{"formula": "Ge11C", "sg": "Cm, #8", "xc": "SevenNet-0 (machine-learned potential)", "remark": "without LO-TO splitting", "ω_max(Γ) [cm^-1]": 528}
{"formula": "HfZrSe4", "case": "2D slab, isotropic in-plane strain of +1%", "xc": "PET-MAD-S 1.6 (machine-learned potential)", "remark": "without LO-TO splitting", "ω_max(Γ) [cm^-1]": 238}
{"formula": "Ta3SbN4O4", "sg": "Cm, #8", "xc": "CHGNet 0.3.0 (machine-learned potential)", "remark": "without LO-TO splitting", "ω_max(Γ) [cm^-1]": 866}
{"formula": "Li4AgInGe2", "sg": "R-3m, #166", "xc": "PET-OMat-S (machine-learned potential)", "remark": "without LO-TO splitting", "ω_max(Γ) [cm^-1]": 350}
{"formula": "W4SeS7", "sg": "R3m, #160", "case": "ε_biax = -0.5% in the (0001) plane", "xc": "PBE+D3(BJ)", "remark": "without LO-TO splitting", "ω_max(Γ) [cm^-1]": 429}
{"formula": "GaS", "case": "2D slab", "xc": "PBE", "remark": "without LO-TO splitting", "ω_max(Γ) [cm^-1]": 358}
{"formula": "C11b Hf2Cu", "xc": "PBE", "remark": "without LO-TO splitting", "ω_max(Γ) [cm^-1]": 156}
{"formula": "CuInF4", "sg": "C2/m, #12", "case": "ε_biax = -2.4% in the (001) plane", "xc": "PBE+D3(BJ)", "remark": "doubtful; without LO-TO splitting", "ω_max(Γ) [cm^-1]": 407}
{"formula": "Ti2TaC2Si", "sg": "P63mc, #186", "xc": "PET-MAD-S 1.6 (machine-learned potential)", "remark": "without LO-TO splitting", "ω_max(Γ) [cm^-1]": 629}
{"formula": "Mg2CdZn2S5", "sg": "Imm2, #44", "xc": "r²SCAN", "remark": "without LO-TO splitting", "ω_max(Γ) [cm^-1]": 397}
{"formula": "YB6", "sg": "Pm-3m", "xc": "PET-OMat-S (machine-learned potential)", "remark": "without LO-TO splitting", "ω_max(Γ) [cm^-1]": 1337}
{"formula": "Ga3AlN4", "sg": "P-43m", "case": "-1% uniaxial strain along [111]", "xc": "PBEsol", "remark": "without LO-TO splitting", "ω_max(Γ) [cm^-1]": 700}
{"formula": "ScGaAl2N4", "sg": "Pm, #6", "case": "+1.6% (001) biaxial strain, out-of-plane dimension fixed", "xc": "PBE", "remark": "without LO-TO splitting", "ω_max(Γ) [cm^-1]": 671}
{"formula": "cubic SrZrO3", "sg": "Pm-3m", "xc": "PBE", "remark": "without LO-TO splitting", "ω_max(Γ) [cm^-1]": 531}
{"formula": "LiBaAs", "sg": "P-6m2, #187", "case": "ε_biax = +2.4% in the (0001) plane", "xc": "RPBE", "remark": "without LO-TO splitting", "ω_max(Γ) [cm^-1]": 305}
{"formula": "2H-AgGaO2", "sg": "P63/mmc", "xc": "PBEsol", "remark": "without LO-TO splitting", "ω_max(Γ) [cm^-1]": 684, "measured": "AgGaO2 (3-layer polytype, R-3m): highest zone-centre phonon 674 cm⁻¹ (powder, Raman)"}